First-principles data

compound	symmetry	case	measured	functional	remark	result
BaAlGaO3Br2	P-62c	-	-	AM05	doubtful: it includes the strain energy of another functional's geometry	formation energy -2.08 eV per atom
Ca3Ga	Fm-3m	-	-	SevenNet-l3i5 (machine-learned potential)	without LO-TO splitting	highest zone-center phonon 176 cm⁻¹
CaVF5	C2/c	-	-	r2SCAN meta-GGA	-	magnetic moment 0.00 μB per atom
cubic CsSnBr3	Pm-3m	-1.2% biaxial strain parallel to (111)	-	DFT (PBEsol)	-	volume 37.8 Å³ per atom
Sr2TiSnO6	P4/mmm	4 GPa	-	PET-MAD-S 1.6 (machine-learned potential)	-	volume 12.4 Å³ per atom
MgSe2O5	C2/c	-	-	DFT (PBEsol)	-	calculated band gap 3.26 eV
K3As	Fm-3m	-	-	GW (G₀W₀@PBEsol)	-	calculated band gap 1.37 eV
trigonal Te	-	-	volume = 33.99 Å³/atom (diffraction)	DFT (PBEsol)	-	volume 32.0 Å³ per atom